Computed values

WC predicts that murashkoite (iron monophosphide) (+2% isotropic strain within the (010) plane) has a magnetic moment per atom of 0.0 μB/atom. PBE predicts that PbRuO3 (Imma) has a magnetic moment per atom of 0.2 μB/atom. r²SCAN gives trigonal AgF$_{6}$FePt (P$\bar{3}$1c) a magnetic moment per atom of 0.3 μB/atom. PBE predicts that orthorhombic IrMnNiSn$_{7}$ (Fmm2) has a magnetic moment per atom of 0.0 μB/atom. PBEsol gives monoclinic NaS$_{4}$V$_{2}$ (P2/m) a magnetic moment per atom of 0.0 μB/atom. PBE gives rhombohedral BiFe$_{3}$Ga (R$\bar{3}$m) (+0.8% isotropic strain within the (0001) plane) a magnetic moment per atom of 1.3 μB/atom. PBE predicts that rhombohedral AsFe$_{6}$Ge (R$\bar{3}$m) has a magnetic moment per atom of 1.4 μB/atom. PBE+U gives orthorhombic O$_{7}$Sr$_{2}$TaV (Cmcm) a magnetic moment per atom of 0.0 μB/atom. PBE+U predicts that triclinic AgCr$_{3}$O$_{12}$V$_{4}$ (P1) has a magnetic moment per atom of 0.8 μB/atom. PBE gives tetragonal Al$_{2}$Ni$_{9}$Pd (P4/mmm) (-2% isotropic strain within the (001) plane) (remark: doubtful) a magnetic moment per atom of 0.2 μB/atom. PBE gives TaCrN2 (Pmm2) (remark: doubtful) a magnetic moment per atom of 0.1 μB/atom. LAK gives CaRuO3 (I4/mcm) a magnetic moment per atom of 0.4 μB/atom. r²SCAN predicts that tetragonal CaO$_{6}$Ru$_{2}$Sr (I$\bar{4}$2m) ((001) in-plane biaxial strain of -2.4%, no out-of-plane cell relaxation) has a magnetic moment per atom of 0.4 μB/atom. r²SCAN gives Ba2LaFe3O7 (Fmmm) a magnetic moment per atom of 0.1 μB/atom. r²SCAN predicts that tetragonal Fe$_{5}$Ni$_{3}$Pt$_{2}$ (P4/mmm) (+1% isotropic strain within the (001) plane) has a magnetic moment per atom of 1.8 μB/atom. PBEsol predicts that tetragonal O$_{4}$SrVZn (I4mm) has a magnetic moment per atom of 0.1 μB/atom. PBEsol gives a two-dimensional crystal of copper(II) fluoride (-1.2% in-plane biaxial strain) a magnetic moment per atom of 0.0 μB/atom. PBE predicts that anatase vanadium dioxide (keeping the NbO$_{2}$ lattice) has a magnetic moment per atom of 0.3 μB/atom. PBE+U gives triclinic MnO$_{9}$Sr$_{3}$V$_{2}$ (P1) a magnetic moment per atom of 0.3 μB/atom. PBEsol gives tetragonal EuGe$_{3}$Ir (I4mm) a magnetic moment per atom of 1.3 μB/atom. In experiments on EuGe3Ir (I4mm), the saturation moment per atom is 1.4 μB (single crystal, in a saturating field, high-field magnetization). WC predicts that ScBi2FeO6 (R3) (at 20 GPa) has a magnetic moment per atom of 0.1 μB/atom. HSE03 predicts that tetragonal F$_{4}$LiV (I4$_{1}$md) has a magnetic moment per atom of 0.3 μB/atom. PBEsol predicts that orthorhombic CrMn$_{2}$Ni$_{3}$P$_{3}$ (Amm2) has a magnetic moment per atom of 0.7 μB/atom. r²SCAN predicts that hexagonal N$_{3}$TaTi$_{2}$ (P$\bar{6}$m2) has a magnetic moment per atom of 0.3 μB/atom.